DFT results

Formula  Space group  Case  Method  Remark  Computed energy band gap [eV]  expt.
HfTaSi₄C₆  Cm  -  HSE  -  0.00  -
Ba₂BiSb₃O₈  Cm  -  r2SCAN50  -  6.60  -
Al2InGaSe2S2  Cm  Cm order with 0% unlike pairs  r2SCANh  -  2.31  -
Co₅Ni  Cmmm  +1.6% [100] uniaxial strain  WC  -  0.00  -
Ti₅WMn₄  P4/mmm  4 GPa  HSE  -  0.00  -
PbZn2SeTe2  P3m1  at 2 GPa  vdW-DF3-opt2  -  0.00  -
zincblende AlN  -  -  DD-RSH-CAM  -  5.47  band gap = 5.34 eV (zincblende)
NbS₃-I  P1̄  -  HSE06+D3  -  1.17  band gap = 1.0 eV (photoconduction edge)
CoCu₃Al₄  P4/mmm  -  vdW-DF-cx  -  0.00  -
CuSnSb₂  I4̄2d  -0.75% (001) biaxial strain  GGA-PBEsol  -  0.00  -
MgSn₂Br₆  C2/m  -  M06-SX  -  3.43  -
SnAsSe2  P21/m  on the lattice of SnSbSe2  HSE  -  0.00  -
beta-BaCu₂S₂  -  -  LDA  -  0.42  BaCu2S2 (α, Pnma): band gap = 2.3 eV
TiWCo₄Ag₂  P4̄m2  -  r²SCAN  -  0.00  -
Sc₆Sn₂As  P6̄2m  -  r²SCAN  -  0.00  -
TaNbPd  P4/nmm  -4.5% (001) biaxial strain  HSE  -  0.00  -
ZrSe₃  P2₁/m  (001) plane strained biaxially by +3%, remaining dimensions unchanged  HSE06+D3(BJ)  -  1.38  unstrained ZrSe3 (P21/m): band gap = 1.1 eV (single crystal, 295 K, optical absorption)
Cu₂BiSbS₂Cl₄  Amm2  -  DD-r2SCANH  -  1.24  -
WV₃O₈  P2/m  -  HSE03  -  0.00  -
CaSn2Bi2  R-3m  -  HSE  -  0.00  -
chalcopyrite AgAlS₂  I4̄2d  [110], [001] shear strain component = +3%  DD-RSH-CAM  doubtful: differences from other cells or methods may come from unequal k-meshes, smearings or other settings  3.66  unstrained AgAlS2 (chalcopyrite, I-42d): band gap = 3.13 eV
Ni₂Cu₇  Immm  -  HISS  -  0.00  -
Mn₂NbB₄  Immm  -  GGA-PBEsol  -  0.00  -
HfCo₆Sn  P4/mmm  -  LDA  -  0.00  -